Compound & Symmetry & Case & Method & Remark & Result & measured \\
\hline
Sc3ZrSb2 & P-4m2 & - & PBEsol & - & ρ(300 K) 46 uOhm cm & - \\
Li2MgSnSe4 & I-4 & - & PET-OMAD-S (machine-learned potential) & - & single-crystal elastic constant C44 18.00 GPa; polycrystalline Poisson's ratio ν (Hill average) 0.328; isotropic aggregate V$_P$ 3.503 km/s; polycrystalline transverse sound velocity 1.771 km/s; Debye temperature Θ$_D$ from the average sound velocity 201.1 K & - \\
Ca$_3$NF$_3$ & Pm$\bar{3}$m, cubic & - & r2SCAN & - & mean atomic volume 16 Å³ per atom & - \\
Na$_2$GeBrCl$_3$ & Amm2, orthorhombic & - & r2SCAN & - & calculated band-gap energy 3.3 eV & - \\
LiMgSb & P6$_3$mc, hexagonal & - & PBEsol & - & calculated smallest valence-to-conduction band gap at the same k-point 1.340 eV & - \\
Ca$_3$Sn & Pm$\bar{3}$m, cubic & - & HSE06 & - & minimum optical phonon frequency ω$_{min}$ at the Γ point (imaginary modes negative) 94.79 cm^-1 & - \\
PbB2Se2S2 & C2 & - & TASK & - & hole conductivity effective mass (directional harmonic mean) 0.575 m_e & - \\
MgSc$_2$Zn & Fm$\bar{3}$m, cubic & - & SevenNet-l3i5 (machine-learned potential) & - & mean atomic volume 21 Å³ per atom & - \\
ScYN$_2$ & P$\bar{3}$m1, trigonal & - & AK13 & - & electron effective mass m* 0.30 m_e & - \\
RaPbSeO$_6$ & P312, trigonal & keeping the RaPbTeO$_6$ lattice & PBEsol & - & minimum optical phonon frequency ω$_{min}$ at the Γ point (imaginary modes negative) 64.81 cm^-1 & - \\
Hf$_3$CB$_2$ & I4/mmm, tetragonal & - & r2SCAN & - & volumetric mass density 11.70 g/cm3; mean nearest-neighbour distance 2.340 Å; cell parameter a 3.369 Å; cell length c 14.23 Å; ⟨d$_{NN}$⟩ (B site, 6-fold coordination) 2.389 Å & - \\
Ta5Ge & Cmmm & on the lattice of Ta5Sn & r2SCAN & without LO-TO splitting & highest phonon wavenumber at q = 0 (without LO–TO splitting) 181 cm^-1 & - \\
SrAlPdGe2 & I-4m2 & - & r2SCAN & - & c-axis resistivity scaling figure of merit (ρ$_{0λ}$) 29.89 10⁻¹⁶ Ω m² & - \\
YRh$_3$Ga$_2$ & P6/mmm, hexagonal & - & mBEEF & - & mean atomic volume 17 Å³ per atom & - \\
CoCuIn$_2$ & Imm2, orthorhombic & - & PBEsol+SOC & - & calculated band-gap energy 0.0 eV & - \\
HfS2 & Pnma & - & r2SCAN & without LO-TO splitting & highest phonon wavenumber at q = 0 (without LO–TO splitting) 367 cm^-1 & HfS2 (1T, P-3m1): highest zone-centre phonon 337.4 cm⁻¹ (single crystal, 300 K, Raman scattering) \\